Sr4SbAsBr2 [#119] / DFT-LDA / volume per atom: 32 A^3/atom
HfPt2S2Se4 [#8] / PET-OMat-S+D3(BJ) (machine-learned potential) / bulk modulus B: 38 GPa
InC12, sheet, on the lattice of LiC12 / GGA-PBEsol / vacuum work function: 3.6 eV
hexagonal diamond silicon [#194] / DFT-LDA / volume per atom: 20 A^3/atom; vs expt.: Si (Fd-3m): volume = 20.02 Å³/atom (300 K, diffraction)